Calculated properties

We ran PET-OMAD-S (machine-learned potential) on orthorhombic Al$_2$B$_3$P$_5$ (Imm2, No. 44) and found that its incompressibility is 118 GPa.
When orthorhombic Pb$_4$CaS$_5$ (Immm, No. 71) is calculated with HSE, the unit cell dimension a is 4.177 Å, the cell length b is 5.925 Å, the lattice parameter c is 20.99 Å, the calculated density is 6.579 g/cm³, the average nearest-neighbor distance ⟨d$_{NN}$⟩ is 2.925 Å and the avg. distance from Pb to its 6 NNs is 2.978 Å.
We ran r²SCAN on orthorhombic ordered Hg$_{0.5}$Mg$_{0.5}$S$_{0.25}$Te$_{0.5}$Se$_{0.25}$ (Amm2, No. 38) (at the lattice parameters of Cd$_2$Mg$_2$STe$_2$Se) and found that its average nearest-neighbor distance ⟨d$_{NN}$⟩ is 2.610 Å and its average nearest-neighbor distance at the 4-coordinate Hg site is 2.732 Å.
When monoclinic ordered HfS$_{1.5}$Se$_{0.5}$ (Pm, No. 6) is calculated with LDA, the volume per atom is 21 A^3/atom.
When orthorhombic AlCu$_3$ (Pmm2, No. 25) is calculated with HSE, the average DOS within approximately ±0.2 eV of the Fermi level is 0.240 states/eV per atom and the mean Fermi velocity ⟨v$_F$⟩ is 10.07 10⁵ m/s.
When monoclinic ordered CaOBr$_{0.75}$Cl$_{0.25}$ (Cm, No. 8) is calculated with r²SCAN+D3(BJ), the avg. distance from Cl to its 3 NNs is 2.723 Å and the avg. distance from Br to its 3 NNs is 2.860 Å.
In the lab, unstrained MoSe2 (P63/mmc) shows a thermal conductivity of 2.5 W/(m K) (along c, 295 K, time-domain thermoreflectance) and a thermal conductivity of 35 W/(m K) (in the basal plane, 295 K, time-domain thermoreflectance). We ran PET-MAD-S 1.6+D3(BJ) (machine-learned potential) on 3R-molybdenum(IV) selenide (R3m, No. 160) (under uniaxial strain of -2.4% in the [0001] direction) and found that its mean phonon thermal conductivity κ$_{ph}$ at a temperature of 300 K is 40.89 W/mK, its κ$_L$ perpendicular to c at 300 K is 59.62 W/mK, its c-axis component of the lattice thermal conductivity tensor at 300 K is 3.428 W/mK and its orientation-averaged phonon thermal conductivity at 300 K for isotopically pure material is 45.53 W/mK.
When orthorhombic Ga$_4$Zn$_2$YCa (Amm2, No. 38) is calculated with r²SCAN, the calculated density is 5.910 g/cm³, the average nearest-neighbor distance ⟨d$_{NN}$⟩ is 2.716 Å, the unit cell dimension a is 6.635 Å, the cell length b is 4.360 Å, the lattice parameter c is 10.46 Å and the average distance from the Zn site to the atoms in its nearest-neighbour shell is 2.894 Å.
When Au2ZrP2 (P-3m1) is calculated with HSE, the formation energy is -0.4 eV atom⁻¹.
When CdZn3TeSSe2 (Amm2) is calculated with Stillinger-Weber (force field), the volume per atom is 25 A^3/atom.
When trigonal W$_2$Nb$_3$TaC$_3$ (P3m1, No. 156) is calculated with HSE, the calculated band-gap energy is 0.0 eV.
Experiment gives CsMgCl3 (P63/mmc) at ambient pressure a band gap of 8.5 eV. When cubic perovskite caesium magnesium chloride (Pm$\bar{3}$m, No. 221) (at a pressure of 4 GPa) is calculated with HSE, the calculated band-gap energy is 6.0 eV.
When rhombohedral ordered AlP$_{0.75}$As$_{0.25}$ (R3m, No. 160) (biaxial ε$_∥$ = -1.5%, (0001) plane) is calculated with RS-DDH, the calculated band-gap energy is 2.0 eV.
When tetragonal ZnAuPd (I4mm, No. 107) is calculated with optB88-vdW, the formation energy is -0.3 eV atom⁻¹.
We ran evGW@r²SCAN on orthorhombic WY$_2$N$_4$ (Fddd, No. 70) (at the lattice parameters of La$_2$WN$_4$) and found that its calculated smallest direct gap is 2.383 eV.
We ran r²SCAN on Fe5Ni (P4/mmm) (+3% uniaxial strain along [001], other dimensions held) (remark: not the ground state) and found that its net magnetization is 2.4 μB/atom.
We ran PET-OMat-S (machine-learned potential) on NiCo2In3 (P4/mmm) (remark: without LO-TO splitting) and found that its highest Γ-point phonon frequency is 185 cm^-1.
When monoclinic ordered Mg$_{0.5}$Zn$_{0.5}$SiP$_2$ (Cm, No. 8) is calculated with r²SCAN, the formation energy is -0.4 eV atom⁻¹.
We ran AM05 on monoclinic InLaSe$_2$ (P2$_1$, No. 4) and found that its volume per atom is 26 A^3/atom.
When rhombohedral HfZnO$_3$ (R3c, No. 161) (under uniaxial strain of -0.75% in the [1$\bar{1}$00] direction) is calculated with r²SCAN, the minimum optical phonon frequency ω$_{min}$ at the Γ point (imaginary modes negative) is 81.96 cm^-1, the mean electronic dielectric constant ε$_∞$ is 4.380 and the orientationally averaged refractive index in the long-wavelength limit is 2.093.
When rhombohedral ZnS$_2$C$_2$O$_6$F$_6$ (R$\bar{3}$, No. 148) is calculated with r²SCAN+D3(BJ), the formation energy is -1.6 eV atom⁻¹.
Measurements on ZrTe (P-6m2) find a volume of 23.68 Å³/atom (diffraction). We ran TM on WC-type zirconium monotelluride and found that its volume per atom is 23 A^3/atom.
When rhombohedral ordered In$_{0.25}$Al$_{0.75}$P$_{0.75}$As$_{0.25}$ (R3m, No. 160) is calculated with SCAN (remark: doubtful: it includes the strain energy of another functional's geometry), the formation energy is -0.6 eV atom⁻¹.
We ran EAM (force field) on monoclinic ordered Zr$_{0.75}$Ti$_{0.25}$AuAl (C2/m, No. 12) (remark: doubtful: it relaxed to a cell whose proportions differ from the given one's by over 8%) and found that its volume per atom is 19 A^3/atom.